DFT results

| Compound | Space group | Case | Functional | Result | expt. |
|---|---|---|---|---|---|
| B3N2P | I-4m2 | -2% biaxial strain in the (100) plane | DFT (PBEsol) | bulk modulus K 310 GPa | - |
| geikielite (MgTiO3) | R-3 | - | DFT (PBEsol) | elastic stiffness c33 270.7 GPa; elastic stiffness c44 82.36 GPa; Hill-averaged Poisson ratio 0.281; longitudinal wave speed c<sub>L</sub> in a polycrystal 8.686 km s⁻¹; v<sub>t</sub> (polycrystal) 4.795 km s⁻¹; Debye characteristic temperature from elastic data 733.5 K | longitudinal speed of sound 8.38 km/s (ilmenite structure, polycrystal), transverse speed of sound 4.49 km/s (ilmenite structure, polycrystal), Debye temperature 687 K (from elastic constants, from the density and sound velocities measured by Liebermann) |
| Al2AsSb | P-4m2 | at 3 GPa | PBE0 | calculated VBM–CBM gap 1.97 eV | - |
| fluorite CdF<sub>2</sub> | Fm-3m, cubic | under biaxial strain of +2.4% in the (001) plane | GW (G₀W₀@PBE) | calculated direct band gap 5.849 eV | unstrained CdF2 (Fm-3m): smallest direct gap 8.4 eV |
| Zr<sub>3</sub>InN<sub>4</sub> | Pm-3m, cubic | - | DFT (PBEsol) | v<sub>t</sub> (polycrystal) 3.878 km s⁻¹; Debye characteristic temperature from elastic data 560.4 K | - |
| Nb2CIn MAX phase | P63/mmc | - | r2SCAN meta-GGA | mean atomic volume 15.8 Å^3/atom | - |
| zincblende LiI | - | - | PET-OMAD-S (machine-learned potential) | energy relative to the rock-salt phase 9.12 meV per atom | - |
| B1 SrS | - | - | GW (G₀W₀@PBE) | calculated direct band gap 4.409 eV | smallest direct gap 4.83 eV (NaCl structure, 2 K, at X) |
| Ba | Im-3m | at 1.5 GPa | DFT (PBEsol) | density of states within about 0.2 eV of the Fermi energy 1.245 states/eV per atom; average band velocity magnitude at E<sub>F</sub> 3.984 10⁵ m/s; Hill-averaged shear modulus G<sub>H</sub> 7.48 GPa; modulus of elasticity (Hill average) 18.80 GPa; elastic stiffness c11 17.06 GPa; elastic stiffness c12 10.82 GPa | Ba (Im-3m) at ambient pressure: C11 12.6 GPa (single crystal), C12 8 GPa (single crystal); Ba (bcc (A2), Im-3m) at ambient pressure: Young's modulus 12.85 GPa (298 K); Ba (bcc, Im-3m) at ambient pressure: shear modulus 4.86 GPa (298 K, annealed) |
| alpha-GeTe | R3m, rhombohedral | - | DFT (PBEsol) | Debye characteristic temperature from elastic data 253.2 K | Debye temperature 205 K (trigonal, distorted NaCl, calorimetric, three-dimensional Debye fit, 50 K to room temperature) |
| AlB2N2P | P3m1 | -2% biaxial strain in the (0001) plane | r2SCAN meta-GGA | lattice parameter a 2.928 Å; c-axis length 7.468 Å; volumetric mass density 3.223 g/cm3; mean NN distance 1.647 Å; d<sub>min</sub>(Al–first shell) 1.828 Å; distance from aluminum to the furthest atom in its first coordination sphere 1.828 Å | - |
| Hf<sub>2</sub>TaWN<sub>2</sub> | P4mm, tetragonal | - | PET-OMat-S (machine-learned potential) | mean atomic volume 14.2 Å^3/atom | - |